First-principles data

SrPt2Ge (space group P63/mmc, #194), (10-10) slab, t_film = 11.3 Å / WC / work function: 3.43 eV
LaZnHfAs3 (space group P21/m), neutral Zn interstitial, 24-atom cell, from the pure elements / AM05 (remark: doubtful: it includes the strain energy of another functional's geometry) / formation energy: 0.47 eV
Zn2In4Se5S3 (space group Pm, #6) / MACE-MPA-0+D3(BJ) (machine-learned potential) / volume: 25.1 Å³/atom
1T-VBr2, 2D sheet, 4-layer / LDA (VWN) (remark: not the ground state) / theoretical band gap: 0.72 eV
lanarkite (Pb2SO5) / r2SCAN / formation energy: -1.53 eV/atom; vs measured: formation enthalpy = -1182 kJ/mol (298 K)
ScPdP (space group Pnma), (001) surface, 11.2 Å film / LDA / work function: 3.01 eV
YbNi2Si2 (space group I4/mmm, #139), neutral ytterbium vacancy, 25-site supercell, all Δμ = 0 relative to the elemental phases / PBEsol / formation energy: 4.19 eV
scheelite ScVO4 / HSE06 / theoretical widest gap near the Fermi level: 4.115 eV / theoretical gap between filled and empty levels: 4.115 eV; vs measured: ScVO4 (I41/amd): optical gap = 3.49 eV (77 K, lowest band of the luminescence excitation spectrum)
Y4AgZn (space group P4/mmm, #123), (110) slab, t_film = 10.0 Å / r2SCAN / surface energy: 0.99 J/m2
Co2AuCuSn4 (space group P-3m1, #164), (11-20) slab, t_film = 10.1 Å / HSE06 (remark: doubtful: it includes the strain energy of another functional's geometry) / surface energy: 1.20 J/m2
Ba2LaRuS3O3 (space group Fmm2) / r2SCAN / density: 5.228 g/cm³ / mean distance to the nearest neighbour: 2.356 Å / lattice constant a: 8.438 Å / lattice constant b: 10.26 Å / lattice constant c: 9.669 Å / mean distance from O to its nearest neighbour: 1.947 Å
NbMo7 (space group R-3m, #166), scandium incorporated on the niobium sublattice, sublattice concentration 1/4 / r2SCAN+SOC / density of states within about 0.4 eV of the Fermi level: 0.498 states/eV per atom